{"compound": "Sn2S2SeTe", "space_group": "P3m1", "method": "optB88-vdW", "density of states within about 0.4 eV of the Fermi energy [states/eV per atom]": 0.260}
{"compound": "GaInSSe", "system": "freestanding sheet, two monolayers in the same orientation, sulfur above selenium", "method": "PBE+D3(BJ)", "lattice parameter a [angstrom]": 3.814, "mean nearest-neighbor separation [angstrom]": 2.507, "out-of-plane distance between the outermost atoms [angstrom]": 13.73, "interlayer separation d (center to center) [angstrom]": 8.706}
{"compound": "CsLaHf2O6", "space_group": "Amm2", "method": "r²SCAN", "electron band mass [m0]": 0.65}
{"compound": "Sr2ScReO6", "space_group": "Fm-3m", "method": "PBEsol", "density of states within about 0.4 eV of the Fermi energy [states/eV per atom]": 0.391}
{"compound": "Li2BSb", "space_group": "Fm-3m", "method": "PBE", "volumetric mass density [g/cc]": 4.003, "mean nearest-neighbor separation [angstrom]": 2.702, "lattice parameter a [angstrom]": 6.240, "average distance between B and its 8 nearest neighbours [angstrom]": 2.702}
{"compound": "CdMnAsI", "space_group": "P3m1", "method": "LDA", "remark": "doubtful: it includes the strain energy of another functional's geometry", "ΔH_f [eV per atom]": 0.07}
{"compound": "A15 Nb3Pt", "space_group": "Pm-3n", "method": "LDA", "calculated band gap E_g [eV]": 0.00, "measured": "band gap = 0 eV (A15, a metal, no gap)"}
{"compound": "Nb5TaC3N3", "space_group": "P-62m", "system": "2/2 superlattice", "method": "r²SCAN", "volume [Å³/atom]": 10.9}
{"compound": "RuAlBi2O6", "space_group": "R3", "system": "2/2 superlattice", "method": "MACE-MPA-0 (machine-learned potential)", "ΔH_f [eV per atom]": -1.64}
{"compound": "Ga4InAlP6", "space_group": "P3m1", "system": "2/2 superlattice", "method": "MACE-MPA-0 (machine-learned potential)", "ΔH_f [eV per atom]": -0.41}
{"compound": "CrZrCN", "space_group": "P3m1", "method": "PBEsol", "density of states within about 0.4 eV of the Fermi energy [states/eV per atom]": 0.682, "spin polarisation near the Fermi level [%]": 50.75, "maximum atom-resolved spin moment [μB]": 1.398}
{"compound": "SnSe2", "system": "sheet, two layers, parallel, Se over Sn", "method": "HSE06@PBE", "calculated band gap E_g [eV]": 1.20}
{"compound": "2H-CuGaO2", "space_group": "P63/mmc", "method": "PBEsol", "electron band mass [m0]": 0.48}
{"compound": "Bi2ScAlO6", "space_group": "R3", "system": "1 + 1 superlattice", "method": "PBE", "electron band mass [m0]": 0.57}
{"compound": "indium(II) selenide", "system": "freestanding sheet", "method": "PBE+D3(BJ)", "lattice parameter a [angstrom]": 4.022, "mean nearest-neighbor separation [angstrom]": 2.660, "out-of-plane distance between the outermost atoms [angstrom]": 5.389}
{"compound": "AlIn3As4", "space_group": "Cm", "method": "revPBE", "volume [Å³/atom]": 29.0}
{"compound": "GeBiSbTe4", "system": "sheet", "method": "HSE06", "calculated direct gap E_g,dir [eV]": 0.789}
{"compound": "cubic strontium titanium trioxide", "method": "HSE06", "calculated band gap E_g [eV]": 3.24, "measured": "band gap = 3.2 eV (cubic perovskite)"}
{"compound": "SnGeSeTe", "space_group": "Pm", "method": "rVV10", "orientationally averaged effective hole mass (harmonic average) [m0]": 0.289}
{"compound": "Ba2F2IBr", "space_group": "P21/m", "system": "2/2 superlattice", "method": "MACE-MPA-0 (machine-learned potential)", "volume [Å³/atom]": 28.3}
{"compound": "Ba2TaSnO6", "space_group": "P4/mmm", "system": "2 + 2 superlattice", "method": "r²SCAN", "density of states within about 0.4 eV of the Fermi energy [states/eV per atom]": 0.148}
{"compound": "HfZrSiGeO8", "space_group": "P2", "system": "2 + 2 superlattice", "method": "SevenNet-l3i5 (machine-learned potential)", "shear modulus (VRH average) [GPa]": 85.46, "Young's modulus E in the Hill approximation [GPa]": 226.9, "ν_H": 0.328, "polycrystalline longitudinal sound velocity [km s⁻¹]": 7.078, "transverse sound velocity v_t of the polycrystalline aggregate [km s⁻¹]": 3.583, "θ_D from the mean sound velocity [K]": 548.5}
{"compound": "tungsten sulfide selenide", "space_group": "P-3m1", "system": "2/2 superlattice", "method": "optB88-vdW", "calculated band gap E_g [eV]": 0.86, "measured": "WSeS (P3m1): optical gap = 1.84 eV (film, 1 layer, photoluminescence band centre)"}
{"compound": "Ni2PtRuSi2Ge2", "space_group": "Pm", "system": "1/1 superlattice", "method": "PBEsol", "average distance between Ge and its 6 nearest neighbours [angstrom]": 2.447, "average distance between Si and its 6 nearest neighbours [angstrom]": 2.445}
{"compound": "WMoS2Se2", "space_group": "P3m1", "method": "PBE+D3(BJ)", "volume [Å³/atom]": 18.5}
{"compound": "TaS2", "system": "sheet", "method": "PBE+rVV10L", "remark": "doubtful: it includes the strain energy of another functional's geometry", "ΔH_f [eV per atom]": -1.06}
{"compound": "NiAs-type molybdenum mononitride", "space_group": "P63/mmc", "method": "SCAN", "remark": "doubtful: it includes the strain energy of another functional's geometry", "ΔH_f [eV per atom]": -0.47, "measured": "MoN (phase not stated): formation enthalpy = -0.363 eV/atom"}
{"compound": "moly disulfide", "system": "freestanding sheet, two monolayers in the same orientation, sulfur above molybdenum", "method": "PBE+D3(BJ)", "interlayer binding energy of the bilayer [J/m²]": 0.503}
{"compound": "Sn2Zr2S4SeTe3", "space_group": "Cm", "system": "1/1 superlattice", "method": "SevenNet-0 (machine-learned potential)", "compression modulus [GPa]": 24}
{"compound": "WSeTe", "space_group": "P-6m2", "method": "optB88-vdW", "calculated band gap E_g [eV]": 0.60}
{"compound": "Hg2Cd2K3CsSb4", "space_group": "Pm", "system": "1/1 superlattice", "method": "PBEsol", "calculated band gap E_g [eV]": 0.00}
{"compound": "Ba2TeSe", "space_group": "P4/mmm", "system": "1/1 superlattice", "method": "PBE", "remark": "doubtful", "electron band mass [m0]": 0.38}